| crystal | symmetry | theory | remark | ratio of the lattice thermal conductivity in r2SCAN+U at 300 K in the best direction to that in the worst | lattice thermal conductivity in r2SCAN+U at 300 K in the worst direction [W/(m K)] | mean lattice thermal conductivity at 300 K by the Boltzmann equation in r2SCAN+U [W/(m K)] | measured |
|---|---|---|---|---|---|---|---|
| CoPtAsO6 | No. 163 | Boltzmann equation in r²SCAN+U | without scattering by electrons or spins; metallic, and in good metals electrons carry most of the heat; the lattice part leaves out scattering by electrons, so may be too high | 1.97 | 8.48 | 13.96 | - |
| Li4PbMnO6 | No. 5 | Boltzmann equation in r²SCAN+U | without scattering by spins | 1.4 | 2.16 | 2.52 | - |
| delafossite CuFeO2 | No. 166 | Boltzmann equation in r²SCAN+U | without scattering by spins | 1.9 | 17.14 | 22.28 | thermal conductivity 6 W/(m K) (304 K) |
| CrSbO4 | No. 65 | Boltzmann equation in r²SCAN+U | without scattering by spins | 2.17 | 34.8 | 52.05 | - |
| CoP2O6 | No. 15 | Boltzmann equation in r²SCAN+U | without scattering by spins | 1.37 | 1.36 | 1.58 | - |
| MnSnF6 | R-3 | Boltzmann equation in r²SCAN+U | without scattering by spins | 1.41 | 3.18 | 3.62 | - |
| CuTiO3 | No. 2 | Boltzmann equation in r²SCAN+U | without scattering by spins | 2.18 | 4.65 | 8.05 | - |
| inverse trirutile Cr2WO6 | P42/mnm | Boltzmann equation in r²SCAN+U | without scattering by spins | 1.09 | 25.87 | 26.63 | - |
| Co2P2O7 | No. 14 | Boltzmann equation in r²SCAN+U | without scattering by spins | 1.37 | 1.43 | 1.68 | - |
| Co(IO3)2 | P21 | Boltzmann equation in r²SCAN+U | without scattering by spins | 1.76 | 1.53 | 2.24 | - |
| Mg2MnF6 | P-31m | Boltzmann equation in r²SCAN+U | without scattering by spins | 1.28 | 6.84 | 8.13 | - |
| Mn3O2F4 | P42/mnm | Boltzmann equation in r²SCAN+U | without scattering by spins | 1.73 | 6.55 | 8.15 | - |
| MnF3 | C2/c | Boltzmann equation in r²SCAN+U | without scattering by spins | 1.7 | 3.27 | 4.46 | - |
| Pr2MnZrO6 | P21/c | Boltzmann equation in r²SCAN+U | without scattering by spins | 1.23 | 2.84 | 3.07 | - |
| ZnTiV(PO4)3 | R3c | Boltzmann equation in r²SCAN+U | without scattering by spins | 1.1 | 1.70 | 1.79 | - |